Computed values

We ran r2SCAN+rVV10 on Sc3BiO4Cl4 in Cmm2 and found that its magnetic moment per atom is 0.00 Bohr magnetons per atom.

When CrCsF3 in P4/mbm is calculated with DFT-PBE, the magnetic moment per atom is 0.00 Bohr magnetons per atom.

When AgRhMg2 in Fm-3m is calculated with DFT-PBE, the magnetic moment per atom is 0.00 Bohr magnetons per atom.

When NdLiS2 in P4/nmm is calculated with DFT (r2SCAN) (remark: 4f moments left out), the magnetic moment per atom is 0.00 Bohr magnetons per atom.

When PbSe in R3c is calculated with r2SCAN+rVV10, the magnetic moment per atom is 0.00 Bohr magnetons per atom.

Measurements on Zn2EuP2 (P-3m1) find a saturation moment per atom of 1.4 μB (trigonal anti-La2O3 (CaAl2Si2) type, single crystal, in a saturating field, magnetisation versus field). When Zn2EuP2 in P-3m1 is calculated with DFT (r2SCAN) (remark: the magnetic order is undecided), the magnetic moment per atom is 1.40 Bohr magnetons per atom.

We ran DFT (r2SCAN) on SnPd2Sb in P-6m2 and found that its magnetic moment per atom is 0.00 Bohr magnetons per atom.

When Ru2Rb3Br9 in R3m is calculated with DFT (r2SCAN), the magnetic moment per atom is 0.00 Bohr magnetons per atom.

We ran r2SCAN0 on Li2SiF6 in P312 and found that its magnetic moment per atom is 0.00 Bohr magnetons per atom.

When GaCuY in P63/mmc is calculated with DFT (r2SCAN), the magnetic moment per atom is 0.00 Bohr magnetons per atom.

We ran DFT (r2SCAN) on Rh4YLiB4 in F222 and found that its magnetic moment per atom is 0.00 Bohr magnetons per atom.

We ran r2SCAN+rVV10 on MgSiO4H2 in Pm and found that its magnetic moment per atom is 0.00 Bohr magnetons per atom.

We ran DFT (r2SCAN) on Rb2MgI4 in I4/mmm and found that its magnetic moment per atom is 0.00 Bohr magnetons per atom.

When BiKO2 in C2/c is calculated with hybrid DFT (HSE06), the magnetic moment per atom is 0.00 Bohr magnetons per atom.

When Mn4Cu3CaO12 in Im-3 is calculated with PBE+U, the magnetic moment per atom is 0.75 Bohr magnetons per atom.

When FeF4 in P21/c is calculated with r2SCAN+U, the magnetic moment per atom is 0.00 Bohr magnetons per atom.

When Ga3Pt5 in Pbam is calculated with DFT-PBE, the magnetic moment per atom is 0.00 Bohr magnetons per atom.

We ran DFT (r2SCAN) on ScU2B3N3 in Cmcm and found that its magnetic moment per atom is 0.00 Bohr magnetons per atom.

When AgTaF6 in Fm-3m is calculated with DFT (r2SCAN), the magnetic moment per atom is 0.00 Bohr magnetons per atom.

We ran HSE06+D3 on BiLaS3 in Pnma and found that its magnetic moment per atom is 0.00 Bohr magnetons per atom.

We ran DFT (r2SCAN) on Al3Ni2CoTh3 in P-62m and found that its magnetic moment per atom is 0.00 Bohr magnetons per atom.

We ran r2SCAN+rVV10 on KRbCl in R3m and found that its magnetic moment per atom is 0.00 Bohr magnetons per atom.

We ran DFT (r2SCAN) on FeMnS2 in Pmn21 and found that its magnetic moment per atom is 0.00 Bohr magnetons per atom.

We ran r2SCAN+rVV10 on In2TeCl6 in Fm-3m and found that its magnetic moment per atom is 0.00 Bohr magnetons per atom.

We ran DFT (r2SCAN) on KTaF6 in Fm-3m and found that its magnetic moment per atom is 0.00 Bohr magnetons per atom.

When Li2Fe2(SO4)2F3 in P1 is calculated with r2SCAN+U, the magnetic moment per atom is 0.06 Bohr magnetons per atom.

We ran DFT (r2SCAN) on Ta2MnFe3 in P63/mmc and found that its magnetic moment per atom is 0.34 Bohr magnetons per atom.

When MgZrF6 in P42/m is calculated with DFT (r2SCAN), the magnetic moment per atom is 0.00 Bohr magnetons per atom.

When TiH3 in Fm-3m is calculated with DFT (r2SCAN), the magnetic moment per atom is 0.13 Bohr magnetons per atom.

When RhPdSe2I2 in C2/m is calculated with r2SCAN+rVV10, the magnetic moment per atom is 0.00 Bohr magnetons per atom.

We ran r2SCAN+U on Mn7Pb2O9 in Immm (remark: the magnetic order is undecided) and found that its magnetic moment per atom is 0.25 Bohr magnetons per atom.

When CuMn2RbP2 in P4/nmm is calculated with r2SCAN+rVV10, the magnetic moment per atom is 0.00 Bohr magnetons per atom.